DFT results

We ran r2SCAN+rVV10 on (SF3)(BF4) (F23) and found that its mean atomic volume is 19.7 Å³ per atom. Measurements on (SF3)(BF4) (Pnma) find a volume of 13.77 Å³/atom (diffraction).

We ran HSE06 on Ti2PoO6 (Pnma) (remark: without LO-TO splitting) and found that its highest optical phonon frequency at Γ is 877 1/cm.

When Zr2Nb2In (I4/mmm) is calculated with r²SCAN, the mean atomic volume is 20.9 Å³ per atom.

When monoclinic RuLa2N3 (C2/c, No. 15) is calculated with r2SCAN+rVV10, the ρ_calc is 7.65 g/cm³, the signed distance to the hull of all other phases (positive above) is 92 meV per atom, the energy of cohesion is 6.00 eV/atom and the DOS at EF is 0.48 per eV per atom.

When orthorhombic GaNi2Ge (Pmm2, No. 25) (nonmagnetic calculation) is calculated with r²SCAN, the mean atomic volume is 13.9 Å³ per atom.

We ran HSE06 on tetragonal Al3AgAs2Te2 (P-4m2, No. 115) and found that its calculated direct band gap is 1.64 eV.

We ran r2SCAN, for the best-conducting or the mean polarisation on orthorhombic GaLi3Ge2 (Cmcm, No. 63) (wavelength: 633, thickness: 10) and found that its ħω_p of the lowest plasmon (most conductive polarisation or polarisation average) is 14.30 eV.

We ran r2SCAN+U on cubic TiCa2O4 (Fd-3m, No. 227) and found that its rigidity modulus is 64 GPa and its modulus of elasticity in tension is 165 GPa.

We ran r²SCAN on orthorhombic NbTi4N3 (Cmcm, No. 63) and found that its formation energy from the elements is -1.50 eV/atom.

When Zn3(PO4)2 (P-1) is calculated with HSE06, the mean atomic volume is 11.4 Å³ per atom. Experiment gives Zn3(PO4)2 (C2/c) a volume of 12.80 Å³/atom (diffraction).

We ran HSE06, intrinsic part, bands filled at 300 K on AcAu5 (P6/mmm) and found that its σSH (HSE06) is 831 ħ/e S/cm and its SHC for spin along the spin-current direction (HSE06) is 442 ħ/e S/cm.

We ran Eliashberg theory (on r2SCAN's linear response, with PBEsol's spin-orbit correction) on Nb8AuIn (Cmmm) (spin-orbit: if heavy) and found that its superconducting transition temperature from isotropic Eliashberg theory is 7.5 K, its anisotropic Migdal–Eliashberg critical temperature Tc (r²SCAN, SOC-corrected where applicable) is 7.9 K, its λe-ph is 1.02, its logarithmic moment ω_log of the Eliashberg spectral function at the r2SCAN level, after any spin-orbit correction is 11.0 meV, its r2SCAN electronic specific heat coefficient γ, including any spin-orbit correction is 50.59 mJ/(mol K²) and its intrinsic London penetration depth from r²SCAN, with any correction for spin-orbit coupling is 69 nm.

When tetragonal ordered ZnTe0.5S0.5 (I-42d, No. 122) is calculated with HSE06, the calculated direct band gap is 2.42 eV, the ρ_calc is 5.00 g/cm³ and the signed distance to the hull of all other phases (positive above) is 39 meV per atom.

When trigonal Ti2Ge2N5 (P-3m1, No. 164) is calculated with r²SCAN, the formation energy from the elements is -0.92 eV/atom.

We ran Boltzmann equation in PET-MAD, on a structure that the potential relaxed and DFT didn't on Mg4ZnS5 (I-4m2) (temperature: 300, grain: 20) and found that its orientationally averaged lattice thermal conductivity κ_lat with grain-boundary scattering (d = 20 nm, T = 300 K, ML potential, BTE) is 5.28 W m-1 K-1.

When tetragonal Al3CuSr (I4mm, No. 107) (spin-orbit: if heavy) is calculated with phonons alone in r2SCAN, at 300 K, the resistivity due to phonon scattering at room temperature, calculated with the r2SCAN functional and any correction for spin-orbit interaction is 10.89 micro-ohm cm and the electron MFP at room temperature (r²SCAN, incl. SOC correction if any) is 12.7 nm.